Calculated properties

We ran PBEsol on WGeSi (I4mm) and found that its direction-averaged ρλ is 42.85 10⁻¹⁶ Ω m², its ab-plane ρ × λ is 48.69 10⁻¹⁶ Ω m², its c-axis resistivity–mean free path product is 34.56 10⁻¹⁶ Ω m², its Poisson's ratio νH in the Hill approximation is 0.186, its polycrystalline longitudinal sound velocity is 6.236 km s⁻¹ and its vt (polycrystal) is 3.873 km s⁻¹. When fluorite-type SrCl2 (Fm-3m) (-1.5% uniaxial strain along [111]) is calculated with PET-OMat-S (machine-learned potential), the energy relative to the unstrained structure is 0.520 meV atom⁻¹ and the uniaxial stress (tension positive) is -0.391 GPa. We ran GW (G0W0@PBE) on zinc blende AlSb (at 2 GPa) and found that its calculated minimum direct band gap is 2.584 eV. In experiments on AlSb (F-43m) at ambient pressure, the smallest direct gap is 2.2 eV. When Hf2TiC2N (P3m1) is calculated with PBE, the calculated electronic band gap is 0.00 eV. We ran PBEsol on delta-WC (+2.4% uniaxial strain along [0001]) and found that its c-axis resistivity–mean free path product is 23.83 10⁻¹⁶ Ω m², its energy relative to the unstrained structure is 16.22 meV atom⁻¹ and its uniaxial stress (tension positive) is 20.74 GPa. When WMoIrPt (Pmm2) is calculated with r²SCAN (remark: without LO-TO splitting), the highest optical phonon frequency at Γ is 208 cm-1. When Os (P63/mmc) (+0.8% biaxial strain in the (0001) plane) is calculated with PBEsol, the lattice parameter along the a axis is 2.750 Å, the unit cell dimension c is 4.292 Å, the volumetric mass density is 22.48 g/cm3, the avg. NN distance rNN is 2.669 Å, the shortest Os–neighbor distance in the first coordination shell is 2.669 Å and the longest center-to-vertex distance in the Os coordination polyhedron is 2.750 Å. As measured, unstrained Os (P63/mmc) has a density of 22570 kg/m³ (at STP). As measured, unstrained Os (hcp, P63/mmc) has a = 2.734, c = 4.32 Å. We ran PBEsol on Na4H3F (Pm-3m) and found that its B0 is 30 GPa. When LiNO3 (R-3c) is calculated with PBEsol (remark: without LO-TO splitting), the highest optical phonon frequency at Γ is 1409 cm-1. As measured, LiNO3 (R-3c) has a highest zone-centre phonon of 1385 cm⁻¹ (single crystal, polarized Raman spectroscopy). We ran PET-OMAD-S (machine-learned potential) on Li2CaSiO4 (I-42m) and found that its mean atomic volume is 10.2 A^3/atom. When it is measured, the volume is 10.33 Å³/atom (diffraction). When Pt2Ge3 (P-3m1) is calculated with PET-OMAD-S (machine-learned potential), the formation energy from the elements is -0.26 eV/atom. When tetragonal BaWO4 is calculated with PBEsol, the calculated electronic band gap is 4.61 eV. When Mg2Si (magnesium silicide) (Fm-3m) (-1.5% uniaxial strain along [110]) is calculated with CHGNet 0.3.0 (machine-learned potential), the mean atomic volume is 21.4 A^3/atom. When unstrained Mg2Si (Fm-3m) is measured, the volume is 21.22 Å³/atom (diffraction). We ran PBE on RuNbN2 (ruthenium niobium nitride) (P-3m1) (remark: doubtful: it includes the strain energy of another functional's geometry) and found that its formation energy from the elements is -0.05 eV/atom. We ran PBEsol on intermetallic TaTiAl6 (Cmmm) and found that its B0 is 126 GPa. We ran PET-OMAD-S (machine-learned potential) on SrZnSbF (P4/nmm) and found that its lowest zone-center optical phonon frequency (negative if imaginary) is 52.96 cm-1.